First-principles data

| formula | symmetry | system | theory | result | experiment |
|---|---|---|---|---|---|
| KHS | Cmcm | P atom occupying a S lattice site (P$_{S}$), 1 out of 8 | HSE12s | calculated widest band gap in the vicinity of the Fermi level 1.644 eV; calculated HOMO-LUMO gap 1.549 eV; total spin magnetic moment of the cell 1 μB; max. atomic spin moment m$_s$ 0.359 μB | - |
| Ba2ZrTiO6 | P4mm | neutral Ba vacancy, 30-atom cell | HSE06 | calculated widest band gap in the vicinity of the Fermi level 3.068 eV; calculated HOMO-LUMO gap 0.000 eV; total spin magnetic moment of the cell 2 μB; max. atomic spin moment m$_s$ 0.326 μB | undoped Ba2ZrTiO6 (alloy, Pm-3m): band gap 3.3 eV (diffuse reflectance) |
| pseudowollastonite-type SrSiO$_3$ | - | Ni atom occupying a Si lattice site (Ni$_{Si}$) (site 2 of 2), 1 out of 6 | PBEsol+U | calculated widest band gap in the vicinity of the Fermi level 2.587 eV; calculated HOMO-LUMO gap 0.912 eV | - |
| wurtzite ZnO | P63mc | - | r2SCAN+SOC | calculated widest band gap in the vicinity of the Fermi level 1.217 eV; calculated HOMO-LUMO gap 1.217 eV | band gap 3.37 eV (powder, 10 K, photoluminescence) |